Computed values

Calculations on B2 RbI with PBEsol yield a mean atomic volume of 41.3 Å³ per atom. When RbI (Fm-3m) is measured, the volume is 49.47 Å³/atom (diffraction).

Calculations on 2H-CuInO2 [P6_3/mmc] with PBE yield a mean atomic volume of 14.2 Å³ per atom. Experimentally, CuInO2 (R-3m) has a volume of 13.60 Å³/atom (diffraction).